First-principles data

Heusler-type trimanganese silicide | RPBE | net magnetic moment μ: 0.25 Bohr magnetons per atom
β-strontium cyanamide | DFT (PBEsol) | cell volume per atom: 16.9 A^3/atom [measured: volume 17.12 Å³/atom (293 K, diffraction)]
CuB2O4 in I-42d | r²SCAN+U, with HSE06's ε∞ | static dielectric constant: 5.9 [measured: static permittivity 5.3 (tetragonal, ceramic, 293 K, terahertz time domain spectroscopy)]
C14 Mn$_2$Hf in P6$_3$/mmc, No. 194 | r²SCANh | heat of formation: -0.08 eV/atom [measured: formation enthalpy -61 kJ/mol (give or take 0.021, by direct synthesis calorimetry)]
tetragonal iron(II) telluride | AM05 | cell volume per atom: 21.8 A^3/atom [measured: FeTe (P63/mmc): volume 17.67 Å³/atom (diffraction)]
Ca3Cr2Si3O12 in Ia-3d | HSE06 hybrid DFT | lattice parameter a: 12.002 Å [measured: a = 11.97 Å (uvarovite)]
half-Heusler NiTiSb | optB88-vdW | heat of formation: -0.49 eV/atom
Ti$_2$LiO$_4$ spinel | BEEF-vdW | cell volume per atom: 10.8 A^3/atom [measured: volume 10.55 Å³/atom (diffraction)]
potassium lead chloride in P2$_1$/c, No. 14 | DFT (PBEsol) (remark: it relaxed far from the starting structure) | heat of formation: -1.41 eV/atom
In$_2$La$_2$BaSe$_7$ in Pbam, No. 55 | B3LYP | calculated smallest valence-to-conduction band separation at the same k-point: 2.01 eV
K2Mn(SO4)2·2H2O in P-1 | r²SCAN+D3 (remark: D3 may have made this false) | lattice parameter a: 6.537 Å | lattice constant b: 7.236 Å | lattice parameter c: 10.628 Å | α: 72.76 deg | β: 74.19 deg | interaxial angle gamma: 70.08 deg
defect chalcopyrite mercury indium selenide | DFT (PBE) | heat of formation: -0.46 eV/atom
chromous chloride in Pnnm, No. 58 | HSE06+D3 (remark: D3 may have made this false) | calculated energy band gap: 3.50 eV
inverse Heusler CoFe$_2$Si in F-43m, No. 216 | r²SCAN+D4 | cell volume per atom: 10.7 A^3/atom
half-Heusler SnCoTi | optB86b-vdW | heat of formation: -0.34 eV/atom
D023 zirconium trialuminide in I4/mmm, No. 139 | vdW-DF3-opt2 | heat of formation: -0.50 eV/atom [measured: formation enthalpy -196 kJ/mol (Knudsen effusion)]